First-principles data

PET-OMat-S (machine-learned potential) run on Ti2TaN3 (R32) finished: bulk modulus K = 278 GPa
DFT (LDA) run on WMo2Al (P42/mmc) (remark: doubtful: it includes the strain energy of another functional's geometry) finished: ΔEf = -0.2 eV atom⁻¹
MACE-MPA-0 (machine-learned potential) run on Cs6B2SO5 (Pm) finished: aggregate shear-wave velocity VS = 1.105 km s⁻¹, Debye characteristic temperature from elastic data = 113.9 K
mBEEF run on Cd5S4Se (R3m) finished: calculated minimum direct band gap = 1.444 eV
rVV10 run on Sn2P2Te5 (P-3m1) finished: V/N = 30 Å3/atom
MEAM (force field) run on fcc Ir (Fm-3m), (111) in-plane biaxial strain of +0.8% finished: V/N = 14 Å3/atom; vs measured: unstrained Ir (Fm-3m): volume 14.15 Å³/atom (diffraction)
SCAN+rVV10 run on Ni4ZnAs3 (P-6m2) (remark: doubtful: it includes the strain energy of another functional's geometry) finished: ΔEf = -0.3 eV atom⁻¹
DFT (r2SCAN) run on Pt2CoNi (C2/m) finished: V/N = 13 Å3/atom
vdW-DF2 run on SnPbSSe (R3m) finished: minimum optical phonon frequency ω_min at the Γ point (imaginary modes negative) = 24.03 cm⁻¹
Stillinger-Weber (force field) run on Zn4CdSe2Te3 (R3m), +2% strain applied along the [1-100] axis finished: energy relative to the unstrained structure = 2.242 meV/atom, axial stress under uniaxial loading (tensile positive) = 1.325 GPa
SCAN+rVV10 run on Zn4Ni2Y (I4/mmm) finished: ΔEf = -0.3 eV atom⁻¹
M06-SX run on ScTlF6 (R-3), +3.6% strain applied along the [0001] axis finished: calculated electronic band gap = 6.7 eV
hybrid DFT (HSE06) run on K2YBiS4 (P2/m), +0.75% uniaxial strain along [100] finished: calculated minimum direct band gap = 2.979 eV, energy relative to the unstrained structure = 0.355 meV/atom, axial stress under uniaxial loading (tensile positive) = 0.572 GPa
GAM run on NiRh2YB (P4/mmm) finished: density of states within about 0.2 eV of the Fermi energy = 0.058 states/eV per atom
DFT-PBEsol run on Cd5SSe3Te (R3m) (remark: without LO-TO splitting) finished: highest-frequency Γ mode without LO–TO splitting = 273 cm⁻¹
PET-MAD-S 1.6+D3(BJ) (machine-learned potential) run on rhombohedral WS2, (0001) in-plane biaxial strain of -1.2% finished: energy relative to the unstrained structure = 5.722 meV/atom, average of the two in-plane principal stresses (tension taken as positive) = -4.173 GPa